PBEsol run on VK₂Br₆ (space group No. 225), FM ordering finished: volume = 29.1 A^3/atom
MS-B86bl run on Ga₃Al₉N₂ (space group No. 164) finished: electronic density of states near the Fermi level (within about 0.4 eV) = 0.328 states/eV per atom
PBEsol run on Ti₃NbP₂ (space group No. 107) finished: C44 = 97.46 GPa, isotropic Poisson ratio (VRH) = 0.276, longitudinal sound velocity v_l (polycrystalline) = 7.338 km s⁻¹, transverse elastic wave velocity in the polycrystal = 4.083 km s⁻¹, Debye temperature derived from elastic moduli = 555.4 K
r2SCAN+rVV10 run on CsRhS2 (space group R3m) finished: volume = 22.2 A^3/atom
r²SCAN run on GaV₆N (space group No. 148) finished: ΔH_f = -0.44 eV/atom
AM05 run on L12 Pt₃Ti finished: computed bandgap = 0.00 eV
PBEsol run on TaFeCa₂O₆ (space group No. 123) finished: net magnetization = 0.25 Bohr magnetons per atom
PET-OMAD-S+D3(BJ) (machine-learned potential) run on Al₇As₅Sb₂ (space group No. 160) finished: lowest optical-branch frequency at the BZ center (negative for an imaginary mode) = 32.96 cm⁻¹
PBEsol run on MnRu (space group No. 123) finished: transverse elastic wave velocity in the polycrystal = 3.926 km s⁻¹, Debye temperature derived from elastic moduli = 563.0 K
PBEsol run on RbLa2TlSe4 (space group P-6m2) finished: volume = 31.9 A^3/atom
PET-OMAD-S (machine-learned potential) run on InMg₂SbO₆ (space group No. 146), +2% [0001] uniaxial strain, lateral dimensions fixed finished: E(ε) − E(0) = 3.265 meV atom⁻¹, uniaxial stress (tension positive) = 4.596 GPa
Stillinger-Weber (force field) run on Zn2SSe (space group Pmn21) finished: volume = 21.4 A^3/atom
SG4 run on Sn₃Cu₆AgNi₂ (space group No. 44), under 20 GPa pressure finished: electronic density of states near the Fermi level (within about 0.4 eV) = 0.356 states/eV per atom
PET-OMat-S (machine-learned potential) run on TiCo₆Si₄ (space group No. 187) finished: C44 = 124.0 GPa, isotropic Poisson ratio (VRH) = 0.284, longitudinal sound velocity v_l (polycrystalline) = 7.183 km s⁻¹, transverse elastic wave velocity in the polycrystal = 3.944 km s⁻¹, Debye temperature derived from elastic moduli = 577.0 K
PBEsol run on VHfSeTe₃ (space group No. 6) finished: electronic density of states near the Fermi level (within about 0.2 eV) = 0.501 states/eV per atom, spin polarisation of the electronic states near the Fermi level = 63.20 %, maximum local spin moment = 1.893 Bohr magnetons
rSCAN run on Ti2FeCo (space group P4/mmm), on the lattice of Ti2FeIr (remark: doubtful) finished: computed bandgap = 0.00 eV
PBEsol run on Ba4Rh2AgAuN2 (space group I4/mmm) finished: volume = 24.1 A^3/atom
MACE-MPA-0 (machine-learned potential) run on HgCu₂GeS₄ (space group No. 5) finished: volume = 20.6 A^3/atom; vs experimental value: HgCu2GeS4 (I-42m): volume 19.84 Å³/atom (diffraction)
PBEsol+DMFT run on TaFeLaBaO₆ (space group No. 82), -1.6% [100] uniaxial strain finished: long-time d-shell moment in the paramagnet (maximum over sites) = 3.808 Bohr magnetons, maximum short-time (τ = 0) d-shell moment = 3.838 Bohr magnetons
LDA run on LiGeBiSe₃ (space group No. 156) finished: C33 = 70.69 GPa, C44 = 27.59 GPa, isotropic Poisson ratio (VRH) = 0.260, longitudinal sound velocity v_l (polycrystalline) = 3.654 km s⁻¹, transverse elastic wave velocity in the polycrystal = 2.080 km s⁻¹, Debye temperature derived from elastic moduli = 244.1 K
r²SCAN run on SrCsSb (space group No. 194) finished: volume = 39.5 A^3/atom
PBEsol run on Zn₁₂Cr (space group No. 204) (remark: not the ground state) finished: electronic density of states near the Fermi level (within about 0.4 eV) = 0.419 states/eV per atom, spin polarisation of the electronic states near the Fermi level = -1.88 %, maximum local spin moment = 2.302 Bohr magnetons
MS-B86bl run on ZnAgLaSr (space group No. 6) finished: electronic density of states near the Fermi level (within about 0.4 eV) = 0.912 states/eV per atom
HSE06+D3 run on AlGaInTe₃ (space group No. 8) finished: volume = 32.8 A^3/atom
OFR2 run on W₃NbSe₆Te₂ (space group No. 156) finished: computed bandgap = 0.00 eV
EV93 run on InCs₃F₄ (space group No. 160) finished: conduction-band effective mass = 0.71 m₀
HSE06 run on PbRaCl₆ (space group No. 148) finished: conduction-band effective mass = 0.60 m₀
PET-OMAD-S+D3(BJ) (machine-learned potential) run on C₇H₃IN₄ (space group No. 4), under 3 GPa pressure (remark: without LO-TO splitting) finished: highest optical phonon frequency at Γ = 3143 cm⁻¹
HSE06 run on TlInF2 (space group Amm2) finished: ΔH_f = -1.71 eV/atom
PBEsol run on Al₂AgSe₄ (space group No. 111) finished: volume = 24.5 A^3/atom
r2SCAN+D3(BJ)-ATM run on C₁₆H₁₁ClO (space group No. 1) (remark: doubtful) finished: conduction-band effective mass = 6.01 m₀
PBEsol run on AgZn5 (space group Cmmm), -0.75% uniaxial strain along [010] finished: volume = 14.3 A^3/atom